When Ti2NbSi2 (P4/mbm) (+3% uniaxial strain along [110], other dimensions held) is calculated with r2SCAN (remark: without LO-TO splitting), the highest Γ-point phonon frequency is 455 cm⁻¹.
In the lab, unstrained CuO (monoclinic (tenorite), C2/c) shows a highest zone-centre phonon of 625 cm⁻¹ (powder, 300 K, Raman spectroscopy). We ran r2SCAN on CuO (F-43m) (+1.2% uniaxial strain along [110]) (remark: without LO-TO splitting) and found that its highest Γ-point phonon frequency is 320 cm⁻¹.
We ran r2SCAN on CoNiCuAl2 (P3m1) (remark: without LO-TO splitting) and found that its highest Γ-point phonon frequency is 405 cm⁻¹.
When AuFe2Zn (P4/mmm) is calculated with r2SCAN (remark: without LO-TO splitting), the highest Γ-point phonon frequency is 238 cm⁻¹.
When MgYScHfO₆ (No. 146) is calculated with r2SCAN (remark: without LO-TO splitting), the highest Γ-point phonon frequency is 674 cm⁻¹.
We ran HSE06 on Sr₄ZnS₅ (No. 139) (remark: without LO-TO splitting) and found that its highest Γ-point phonon frequency is 375 cm⁻¹.
When Y₂NBi (No. 129) is calculated with r2SCAN (remark: without LO-TO splitting), the highest Γ-point phonon frequency is 505 cm⁻¹.
When Lu₂N (No. 141) is calculated with PET-OMat-S (machine-learned potential) (remark: without LO-TO splitting), the highest Γ-point phonon frequency is 340 cm⁻¹.
When Ti₃Ni (No. 223) is calculated with r2SCAN (remark: without LO-TO splitting), the highest Γ-point phonon frequency is 295 cm⁻¹.
When TlSnSe₃ (No. 162) is calculated with LDA (remark: without LO-TO splitting), the highest Γ-point phonon frequency is 232 cm⁻¹.
We ran PET-OMat-S (machine-learned potential) on Pb₃SnO₆ (No. 148) (under 6 GPa pressure) (remark: without LO-TO splitting) and found that its highest Γ-point phonon frequency is 660 cm⁻¹.
We ran r2SCAN on Fr2CuBr5 (P4/mmm) (remark: without LO-TO splitting) and found that its highest Γ-point phonon frequency is 233 cm⁻¹.
When BaIn2TeSe3 (C2) (-3% biaxial strain in the (100) plane, other dimensions held) is calculated with r2SCAN (remark: without LO-TO splitting), the highest Γ-point phonon frequency is 236 cm⁻¹.
We ran PBEsol on CaLa₂PtO (No. 123) (remark: without LO-TO splitting) and found that its highest Γ-point phonon frequency is 470 cm⁻¹.
We ran PBEsol on ordered Cd₀.₂₅Hg₀.₇₅S (No. 121) (remark: without LO-TO splitting) and found that its highest Γ-point phonon frequency is 282 cm⁻¹.
When NbVN (No. 129) is calculated with PBEsol (remark: without LO-TO splitting), the highest Γ-point phonon frequency is 571 cm⁻¹.
When Ba2SrSeO6 (Fm-3m) is calculated with r2SCAN+D3(BJ)-ATM (remark: without LO-TO splitting), the highest Γ-point phonon frequency is 733 cm⁻¹.
We ran MEAM (force field) on VNi₅ (No. 12) (under uniaxial strain of +1.5% in the [001] direction, other dimensions fixed) (remark: without LO-TO splitting) and found that its highest Γ-point phonon frequency is 430 cm⁻¹.
We ran r2SCAN on L12 MnNi₃ (No. 221) (ε_[110] = +1%, uniaxial) (remark: without LO-TO splitting) and found that its highest Γ-point phonon frequency is 298 cm⁻¹.
When B2 IrAl (No. 221) (ε_[001] = -1.5%, uniaxial) is calculated with HSE06 (remark: without LO-TO splitting), the highest Γ-point phonon frequency is 298 cm⁻¹.
We ran PET-OMAD-S (machine-learned potential) on PbSi7 (Cmm2) (remark: without LO-TO splitting) and found that its highest Γ-point phonon frequency is 489 cm⁻¹.
When TiRuCoGa (No. 216) is calculated with BEEF-vdW (remark: without LO-TO splitting), the highest Γ-point phonon frequency is 249 cm⁻¹.
We ran PBEsol on Y₆AlGaSe₄ (No. 12) (remark: without LO-TO splitting) and found that its highest Γ-point phonon frequency is 297 cm⁻¹.
We ran GFN1-xTB (tight binding) on ordered In₀.₄Ga₀.₆N (No. 44) (remark: without LO-TO splitting) and found that its highest Γ-point phonon frequency is 495 cm⁻¹.
We ran PBEsol on HfRu₂Ge (No. 123) (remark: without LO-TO splitting) and found that its highest Γ-point phonon frequency is 237 cm⁻¹.
Experiment gives CaCuO2 (infinite-layer, P4/mmm) a highest zone-centre phonon of 573 cm⁻¹ (film, 300 K, infrared reflectivity). When CaCuO2 (P4/mmm) (+3% biaxial strain in the (100) plane, other dimensions held) is calculated with HSE06 (remark: without LO-TO splitting), the highest Γ-point phonon frequency is 585 cm⁻¹.
We ran PBEsol on AuAl₂S₃I (No. 8) (remark: without LO-TO splitting) and found that its highest Γ-point phonon frequency is 448 cm⁻¹.
We ran PBEsol on TiRhAl₂ (No. 187) (at the lattice parameters of TiAgAl₂) (remark: without LO-TO splitting) and found that its highest Γ-point phonon frequency is 284 cm⁻¹.
When Cd₃PCl₃ (No. 6) is calculated with PET-OMat-S (machine-learned potential) (remark: without LO-TO splitting), the highest Γ-point phonon frequency is 336 cm⁻¹.
We ran r2SCAN on CaCu₂Sn₂ (No. 12) (remark: without LO-TO splitting) and found that its highest Γ-point phonon frequency is 218 cm⁻¹.
We ran r2SCAN on ordered Ge₀.₇₅Si₀.₂₅ (No. 51) ((010) in-plane biaxial strain of -3%) (remark: without LO-TO splitting) and found that its highest Γ-point phonon frequency is 426 cm⁻¹.
When PbCd₃S₄ (No. 8) (at the lattice parameters of PbCd₃Se₄) is calculated with r2SCAN (remark: without LO-TO splitting), the highest Γ-point phonon frequency is 264 cm⁻¹.